Crystal	Symmetry	Case	Functional	Remark	Average volume per atom [Å³/atom]	observed
HfNbZn2	Fm-3m	-	r2SCAN	-	17	-
tetragonal PtNiAl2	I-4m2	-	PBEsol	-	13	-
Ga2PBi	P-4m2	-	PBEsol	-	25	-
trigonal Cd3STe2	P3m1	-	Stillinger-Weber (force field)	-	31	-
cubic CTe2	Pa-3	-	r²SCAN+D3(BJ)	-	36	-
tetragonal FrRbNa2OBr2	I4mm	-	PBEsol	-	30	-
tetragonal W2IrPt	P4/mmm	-	PET-MAD-S 1.6 (machine-learned potential)	-	15	-
monoclinic ordered GeS0.25Se0.5Te0.25	C2/m	-	r2SCAN	-	23	-
tetragonal K5AgO2Po	P4/mmm	-	LDA	-	28	-
tetragonal ScTiP	P4/nmm	-	HSE06	-	16	-
orthorhombic Hf3WCN3	Amm2	-	HISS+SOC	-	11	-
rhombohedral Zn3Sc2O6	R3m	-	PBEsol	-	12	-
tetragonal LiCuInAlSe4	I-4	-	PBEsol	-	23	-
cubic ZrPd3	Pm-3m	-	r²SCAN-L	-	16	ZrPd3 (P63/mmc): volume 15.74 Å³/atom (diffraction)
triclinic AsCl2Br	P1	-	LDA	-	27	-
rhombohedral ordered GaSbS1.5Te1.5	R-3m	-	rVV10	-	26	-
orthorhombic TaNbRu3	Cmcm	-	HSE06	-	15	-
B19 MoPt	-	-1% uniaxial strain along [001]	LAK	-	16	-
trigonal ordered InP0.25Sb0.75	P3m1	-	PBEsol	-	32	-
trigonal SrGa2Ge2	P-3m1	-	r2SCAN	-	23	-
Cu3AuSn2	P-3m1	-	MS0	-	16	-
Bi2Te3-type In2Te3	-	-	optB88-vdW	-	33	In2Te3 (F-43m): volume 35.18 Å³/atom (diffraction)
hexagonal SnSe2	P63/mmc	-	rVV10	-	26	SnSe2 (P-3m1): volume 25.74 Å³/atom (diffraction)
triclinic YVS4	P-1	at 3 GPa	r²SCAN+D3(BJ)-ATM+SOC	-	22	-
HfRh2Cu	P4/mmm	-	LDA	-	14	-
tetragonal ordered Mg0.5Cd0.25Zn0.25O	I-42m	+1.6% biaxial strain in the (001) plane	PBEsol	-	13	-
tetragonal Nb4N5	I4/m	+0.75% uniaxial strain along [100]	r2SCAN	-	11	unstrained Nb4N5 (I4/m): volume 11.28 Å³/atom (diffraction)
orthorhombic BeZn2S3	Imm2	at 6 GPa	TM	-	16	-
tetragonal ordered SrS0.2Se0.8	I4/mmm	at 1 GPa	r2SCAN	-	30	-
MgCu2GeTe4	I-42m	at 8 GPa	HSE06	-	25	-
tetragonal MoFe3	I4/mmm	-	EAM (force field)	doubtful: it relaxed to a cell whose proportions differ from the given one's by over 8%	13	-
L12-ordered CoPt3	-	-	PET-OMat-S (machine-learned potential)	-	15	volume 14.06 Å³/atom (diffraction)